lanthanum scandium oxide (space group P3m1, #156) | HSE03 | computed direct band gap: 4.970 eV [observed: LaScO3 (Pnma): band gap = 6.0 eV (onset of optical conductivity)]
low cristobalite (silicon(IV) oxide) | HSE06@PBE | computed direct band gap: 7.407 eV [observed: SiO2 (P42/mnm): optical gap = 8.75 eV (single crystal, 290 K, optical absorption threshold)]